In the lab, NaAlSi (P4/nmm) shows a volume of 21.03 Å³/atom (diffraction). We ran r2SCAN+rVV10 on the sodium aluminum silicide NaAlSi (space group P4/nmm, no. 129) and found that its volume is 20.3 Å³/atom.
Measurements on ZnSe (P63mc) find a band gap of 2.8 eV (wurtzite). When wurtzite ZnSe is calculated with PBE, the calculated smallest direct gap is 1.178 eV.
We ran PBEsol on the lithium zinc phosphide LiZnP (space group F-43m, no. 216) and found that its hole mass (harmonic mean over directions) is 0.220 m_e.
Measurements on Li2AgAl (F-43m) find a volume of 16.00 Å³/atom (diffraction). We ran WC on Li2AgAl (space group F-43m) and found that its volume is 15.3 Å³/atom.
When the gold sulfide Au2S (space group Pn-3m, no. 224) is calculated with PBE, the calculated band gap is 1.84 eV.
We ran r2SCAN on TaTiC (space group P3m1) and found that its volume is 13.4 Å³/atom.
When the niobium vanadium boride NbV2B6 (space group R-3m, no. 166) is calculated with MS2, the calculated band gap is 0.00 eV.
When CsCl-type CoAl (at p = 10 GPa) is calculated with PBEsol, the volume is 10.7 Å³/atom.
We ran r2SCAN on intermetallic TiPt2Al (space group P4mm, no. 99) and found that its volume is 15.7 Å³/atom.
We ran rev-vdW-DF2 on AlB2-type NbB2 ([0001] axis strained by +1%, remaining dimensions unchanged) and found that its lowest optical phonon at the zone centre (negative if imaginary) is 409.0 cm⁻¹.
When double perovskite Rb2NaInF6 is calculated with PBEsol, the shear modulus (Hill average) is 22.89 GPa, the Young's modulus (Hill average) is 58.11 GPa, the elastic constant C11 is 81.30 GPa, the elastic constant C12 is 22.26 GPa and the elastic constant C44 is 19.30 GPa.
We ran r2SCAN+SOC on intermetallic HfTaCu2 (space group P-6m2, no. 187) and found that its energy of formation is 0.31 eV/atom.